Computed values

a rhombohedral Na₂ScO₆I(11-20) slab (R-3) (8.2 Å thin film) was studied in PBEsol, where its ionization potential equals 6.31 eV. Within HSE06, a monoclinic ZnSeF(100) slab (C2) (6.8 Å thin film) is found to have an ionization potential of 7.09 eV. Within PBEsol+D3(BJ), a sheet of Sn2Ge2S3Se5 (remark: doubtful) is found to have an ionization potential of 6.12 eV. Within TM, the (100) surface of Sc5SbSe5 (C2/m) (5.8 Å film) is found to have an ionization potential of 3.72 eV. Within HSE06, a 2D slab of rhombohedral In₂ZrI₆ (R-3) (number of layers: 2) (remark: doubtful: the run may have ended in a false, metastable or unconverged electronic or spin state) is found to have an ionization potential of 5.94 eV. Within PBEsol, the (10-10) surface of CdSn3Se4 (R-3m) (4.8 Å film) is found to have an ionization potential of 4.59 eV. a tetragonal CuAl₂AsSe₂(100) slab (I-4m2) (3.9 Å thin film) was studied in PBEsol+D3(BJ), where its ionization potential equals 4.72 eV. A 2D slab of monoclinic Hf₂SnSe₆ (C2/m) (number of layers: 2) was studied in r2SCAN, where its ionization potential equals 6.09 eV. Within PBEsol, a monoclinic TlHfS₂Cl(001) slab (P2₁/m) (8.4 Å thin film) is found to have an ionization potential of 6.14 eV. Within HSE12, a rutile MgF₂(101) slab (P4₂/mnm) (12.8 Å thin film) is found to have an ionization potential of 10.43 eV. Within PBEsol, an orthorhombic ordered Cd₀.₅Zn₀.₅S(110) slab (Pmn2₁) (13.7 Å thin film) is found to have an ionization potential of 5.93 eV. a rhombohedral NaLi₄NBr₂(11-20) slab (R-3m) (3.8 Å thin film) was studied in LDA, where its ionization potential equals 3.48 eV. V substituting for Mo (site 3 of 3) in a sheet of W2Mo3S2Se8 (1 in 6) was studied in HSE06 (remark: doubtful), where its ionization potential equals 5.57 eV. Within r2SCAN, a hexagonal ordered BaAgAs₀.₅Sb₀.₅(11-20) slab (P-6m2) (9.4 Å thin film) is found to have an ionization potential of 3.58 eV. Within HSEsol, a neutral selenium vacancy (next to 3 In) in a sheet of InSe₂ (periodic cell with 24 atoms) (remark: doubtful) is found to have an ionization potential of 6.44 eV. A sheet of orthorhombic GeS (Pnma) (1 layer) was studied in PBE0@PBE, where its ionization potential equals 5.85 eV. In experiments on GeS (orthorhombic (GeS-type, Pnma)), the ionisation energy is 5.7 eV (photoemission). Within HSE06, an orthorhombic K₂Pd₃Te₄(001) slab (Fmmm) (13.5 Å thin film) is found to have an ionization potential of 3.95 eV. a rhombohedral ordered Cd₀.₂Zn₀.₈S₀.₄Se₀.₆(11-20) slab (R3m) (4.0 Å thin film) was studied in mBEEF, where its ionization potential equals 6.37 eV. Within HISS, a phosphorus atom occupying a sulfur lattice site (site 2 of 2) in a sheet of Sn₃S₅Se (sublattice concentration 1/20) (remark: doubtful) is found to have an ionization potential of 7.08 eV. A 2D slab of monoclinic At₂Br (C2) (number of layers: 4) was studied in TASK, where its ionization potential equals 6.22 eV. The (010) surface of BiInO3 (Pna21) (8.4 Å film) was studied in PBEsol, where its ionization potential equals 5.76 eV. Within GAM, an orthorhombic Ag₂HgGeSe₂Te₂(110) slab (Fmm2) (15.3 Å thin film) is found to have an ionization potential of 5.04 eV. A sheet of GaSF (Pnnm) (4 layers) was studied in HSE06+D3, where its ionization potential equals 9.41 eV. Within WC, a trigonal MgCd₂STe₂(11-20) slab (P3m1) (11.0 Å thin film) is found to have an ionization potential of 5.55 eV.